Computed values

- N2NbTa (Fmmm, no. 69): r2SCAN average volume per atom 12.7 Å^3/atom
- ZnPbF6 (R-3), +1% uniaxial strain along [1-100]: PBEsol average volume per atom 14.4 Å^3/atom [expt.: unstrained ZnPbF6 (R-3): volume = 13.86 Å³/atom (diffraction)]
- rutile O2Sn (P42/mnm, no. 136): GW (G0W0 from PBEsol) computed minimum direct energy gap 2.514 eV [expt.: band gap = 3.5 eV (n-type electrode)]
- CsNbO3 (R3m, no. 160): HSE06 computed band gap Eg 4.62 eV
- IO3Rb (Pmn21, no. 31): r2SCAN (remark: without LO-TO splitting) highest phonon wavenumber at q = 0 (without LO–TO splitting) 799 cm^-1
- KTlGeCl5Br (Imm2): r2SCAN ρ_calc 3.904 g/cm³, average nearest-neighbor distance ⟨dNN⟩ 2.590 Å, unit cell dimension a 6.976 Å, lattice parameter b 6.995 Å, unit-cell edge length c 9.994 Å, mean bond length between the K site and its 12 nearest neighbours 3.510 Å
- SiZr2TiO8 (Cmm2): PBEsol orientationally averaged effective hole mass (harmonic average) 2.338 m_e
- AlInTi2 (I-4m2, no. 119): r2SCAN computed band gap Eg 0.00 eV